Computed values

DFT (LDA) gives SnSi₄C (space group P3m1) ((0001) biaxial strain, ε = -0.8%) a calculated band gap of 0.0 eV.

BLYP predicts that SrLuCuS3 (space group Cmcm) has a calculated band gap of 1.5 eV.

HSE06@PBE predicts that Cd₂HgS₃ (space group Imm2) has a calculated band gap of 1.3 eV.

HSE06@PBE predicts that ordered MoS₁.₂₅Se₀.₇₅ (space group Cm) ((100) biaxial strain, ε = -1.2%) has a calculated band gap of 1.2 eV.

TPSS predicts that ordered GeS₀.₅Te₀.₅ (space group Cm) (uniaxial strain ε = +2.4% along [100]) has a calculated band gap of 0.6 eV.

Experimentally, ScNbO4 (P2/c) has an optical gap of 4.8 eV (from a fit with excitons, not a Tauc plot, at room temperature, by diffuse reflectance, on a powder). HSE03 gives scandium niobate (space group P-4m2) a calculated band gap of 3.0 eV.

DFT (PBE) predicts that half-Heusler ScNiBi (space group F-43m) (-0.8% biaxial strain in the (001) plane) has a calculated band gap of 0.2 eV.

DFT (PBE) predicts that β-germanium(IV) nitride (space group P6₃/m) (relaxed from P63/m) has a calculated band gap of 2.0 eV.